Calculated properties

formula; symmetry; theory; cell volume per atom [Å³/atom]; experimental value
W2Co3Rh3 intermetallic; P-6m2, no. 187; r²SCAN; 13.0; -
SrNb2Ir2; I4/mmm; r²SCAN; 21.3; -
cesium ruthenium oxide (CsRu2O8); R-3m, no. 166; r²SCAN; 18.7; -
thallium nickel platinum oxide (Tl2NiPtO6); C2/m, no. 12; r2SCAN+U; 11.8; -
Y8RuAu2 intermetallic; C2/m, no. 12; r²SCAN; 26.6; -
PtAg3Au4 intermetallic; I4/mmm, no. 139; r²SCAN; 17.1; -
Ba4N2ICl; R-3m, no. 166; r2SCAN+rVV10; 29.2; -
LaAgZnF6; P42nm; r²SCAN; 16.0; -
copper manganese indium telluride (CuMnIn2Te4); I-42m, no. 121; r2SCAN+rVV10; 32.0; -
C8H18N2O12Se2V2; P-1, no. 2; r2SCAN+U+rVV10; 9.9; volume = 10.36 Å³/atom (100 K, diffraction)
Sc2Au7Zn12 intermetallic; P-3, no. 147; r²SCAN; 16.5; -
PuNiP; P63/mmc; r²SCAN; 17.4; -
hafnium cobalt silicide (Hf4CoSi); P4/mcc, no. 124; r²SCAN; 18.2; -
Hf2PdAu6; C2/m; r²SCAN; 17.8; -
MgV(CO3)2; R-3, no. 148; r2SCAN+U; 9.6; -
HfNiRhPt; Pmmm; r²SCAN; 14.7; -
K2YPaS4; P2/m; r2SCAN+rVV10; 25.7; -
gadolinium uranium nitride (Gd2UN4); Pbam, no. 55; r²SCAN; 14.6; -
SrCa3La2Sb2O12; P1, no. 1; r²SCAN; 13.9; -
lithium magnesium neptunium oxide (Li3Mg2NpO6); C2/m, no. 12; r²SCAN; 10.3; -
cobalt manganese oxide (CoMnO4); C2/c, no. 15; r2SCAN+U; 10.6; -
Sc2MgAu4In; R-3m; r²SCAN; 18.8; -
copper platinum oxide (CuPt3O8); R-3m, no. 166; r2SCAN+U+rVV10; 11.5; -
PdInGa4 intermetallic; I4/mcm, no. 140; r²SCAN; 18.6; -
La6Fe intermetallic; Pnma, no. 62; r²SCAN; 35.2; -
CaSn5Te6; C2/m; r2SCAN+rVV10; 32.0; -
KCO; I4/mmm; r²SCAN; 16.2; -
barium gold fluoride (BaAuF); Cmcm, no. 63; r2SCAN+rVV10; 23.9; -
MgFePd2; P4/mmm; r²SCAN; 14.9; -
Ca3Pd2Ag2; Cmmm; r²SCAN; 23.2; -
Y3SbS; Pnma; r2SCAN+rVV10; 25.3; -
cesium protactinium plutonium sulfide (Cs4Pa3PuS12); Im-3m, no. 229; r2SCAN+rVV10; 28.9; -